Calculated properties

At the r2SCAN+D3(BJ)-ATM level, triclinic C₁₆H₄Cl₄N₄ in P1̄ (remark: doubtful) shows a mean electron effective mass of 5.38 m_e.

At the PBEsol+DMFT level, monoclinic MgTi₂N in C2/m (cell parameters taken from MgZr₂N) shows a largest lasting moment of a d shell in the paramagnet of 0.188 μB, a largest instantaneous moment of a d shell of 1.592 μB and a mass enhancement of the quasiparticles of 1.252.

At the DFT-PBEsol level, hexagonal HgSe in P6₃/mmc shows a density of 8.268 g/cm³, a mean distance to the nearest neighbour of 2.632 Å, a lattice constant a of 4.559 Å and a mean distance from the Se site to its 3 nearest neighbours of 2.632 Å. Experimentally, HgSe (F-43m) has a density of 8.25 g/cm³ (300 K).

At the DFT-PBEsol level, HoPo in I4/mmm (+1% biaxial strain in the (001) plane) (remark: doubtful) shows a longest distance from Ho to its first shell of neighbours of 3.214 Å and a strain normal to the (001) plane of -0.089 %.

According to optB88-vdW, trigonal RuIrCo in P3m1 has a density of states within about 0.2 eV of the Fermi level of 1.092 states/eV per atom, a spin polarisation near the Fermi level of 1.54 % and a largest spin moment on one atom of 1.424 μB.

At the rev-vdW-DF2 level, cubic HCl in Fm3̄m (P = 1.5 GPa) shows a density of states within about 0.2 eV of the Fermi level of 0.326 states/eV per atom and a mean Fermi velocity of 3.105 10⁵ m/s.

According to r2SCAN+SOC, orthorhombic Zr₃Sn₃Ta₂N₂ in Fmmm (remark: doubtful: it includes the strain energy of another functional's geometry) has a formation energy of -0.16 eV/atom.

At the evGW0@r2SCAN level, InSc3N4 in R3m (+1.2% biaxial strain in the (0001) plane) shows a calculated band gap of 2.59 eV.

At the DFT (r2SCAN) level, rhombohedral USn in R3̄m (+2.4% [0001] uniaxial strain) shows a volume of 24.2 Å³/atom.

At the PET-OMat-S (machine-learned potential) level, triclinic V₉S₈ in P1 shows a shear modulus (Hill average) of 64.90 GPa, a Young's modulus (Hill average) of 161.7 GPa, a Poisson's ratio (Hill average) of 0.246, a longitudinal speed of sound in a polycrystal of 6.432 km/s, a transverse speed of sound in a polycrystal of 3.734 km/s and an elastic Debye temperature of 500.1 K.

At the DFT (LDA) level, tetragonal Ag₂Bi₂ZrO₄Se₂ in I4/mmm shows a calculated band gap of 0.51 eV.

At the LAK level, tetragonal Ba₂CoCuN in P4/mmm (cell parameters taken from Ba₂CoAuN) (remark: doubtful) shows a net magnetic moment of 0.19 μB/atom.

At the DFT (r2SCAN) level, trigonal Pr₂O₂S in P3̄m1 shows a largest spin moment on one atom of 1.848 μB.

According to GLLB-SC, triclinic Pb₄H₆Cl₁₀Si₄ in P1̄ has a mean electron effective mass of 1.51 m_e.

At the MACE-MPA-0 (machine-learned potential) level, orthorhombic Fe₃Mn₂PdNi₆ in Pmm2 shows a formation energy of -0.02 eV/atom.

At the r2SCAN0 level, tetragonal Ca₄Mg₄Si₃Ge in I4mm shows a calculated band gap of 1.25 eV.

According to DFT-PBEsol, Ca3Ga3Si2SbO14 in P321 (+1.5% biaxial strain in the (0001) plane) has an energy relative to the unstrained cell of 2.625 meV/atom and a mean in-plane stress, positive in tension of 2.487 GPa.

According to SCAN, tetragonal PbLaN in P4/nmm has a density of states within about 0.2 eV of the Fermi level of 0.748 states/eV per atom.

According to DFT-PBEsol, LuTi3N4 in P63/mmc has a density of 7.731 g/cm³, a mean distance to the nearest neighbour of 2.133 Å, a lattice constant a of 3.041 Å, a lattice constant c of 20.09 Å and a mean distance from the Lu site to its 6 nearest neighbours of 2.291 Å.

At the DFT (r2SCAN) level, orthorhombic FePt in Amm2 shows a net magnetic moment of 1.74 μB/atom. In the lab, FePt (P4/mmm) shows a saturation moment per atom of 1.7 μB (magnetization).

At the hybrid DFT (HSE06) level, cubic BaSrTiRuO₆ in F4̄3m (+3% [111] uniaxial strain) shows a largest spin moment on one atom of 1.485 μB.

At the hybrid DFT (HSE06) level, tetragonal YRu₄Si₆ in I4̄2m (-4.5% [110] uniaxial strain) shows a calculated band gap of 0.00 eV.

At the DFT-PBEsol level, trigonal U₂N₃ in P3̄m1 shows a density of states within about 0.2 eV of the Fermi level of 1.004 states/eV per atom and a spin polarisation near the Fermi level of 72.70 %.

At the SevenNet-0 (machine-learned potential) level, orthorhombic La₂NiSn in Pnma (remark: doubtful: it relaxed to a cell whose proportions differ from the given one's by over 8%) shows a volume of 28.3 Å³/atom.